Computed values

[rMS-RPBEl] ScTiCu4SiAl [P4/mmm]: formation energy = -0.33 eV per atom
[LDA] ZrS [P4/nmm], (001)-plane biaxial strain: +2% (remark: doubtful): mean Fermi velocity = 5.822 10⁵ m/s, energy relative to the unstrained cell = 12.29 meV/atom
[HSE06] ordered Hg₀.₅Zn₀.₅Se [P3m1]: formation energy = -0.56 eV per atom
[PBEsol] Hf₂NbTiN₂ [Amm2]: density of states within about 0.2 eV of the Fermi level = 0.429 states/eV per atom, Drude plasma energy (mean over directions) = 3.818 eV, resistivity times mean free path, ρλ (mean over directions) = 14.88 10⁻¹⁶ Ω m²
[PBEsol] ZnAu₂Sn [Pm]: volume = 19.0 Å³ per atom
[HSE06] hcp Fe [P63/mmc], +0.75% biaxial strain in the (11-20) plane: computed band gap = 0.00 eV [experimental value: unstrained Fe (Im-3m): band gap 0 eV (a metal, no gap)]
[rev-vdW-DF2] GeS [P3m1], (0001)-plane biaxial strain: +1%: volume = 23.6 Å³ per atom [experimental value: unstrained GeS (Pnma): volume 20.48 Å³/atom (diffraction)]
[HISS] CdZn2HgSTe3 [Amm2]: volume = 29.0 Å³ per atom
[PBEsol] HfAu₂In [P4/mmm]: bulk modulus = 116 GPa
[LDA] La₂Ni₃Ge [P-6m2], (0001)-plane biaxial strain: -0.5%: density of states within about 0.2 eV of the Fermi level = 0.654 states/eV per atom, energy relative to the unstrained cell = 0.535 meV/atom, mean in-plane stress, positive in tension = -0.955 GPa
[PET-OMat-S (machine-learned potential)] Y2ZrIr3 [P-3m1]: elastic constant C11 = 198.3 GPa, elastic constant C12 = 132.3 GPa, elastic constant C13 = 107.7 GPa, elastic constant C33 = 189.2 GPa, elastic constant C44 = 9.51 GPa
[B1WC] LiVCoAl [F-43m], (001)-plane biaxial strain: +2.4%: computed band gap = 0.86 eV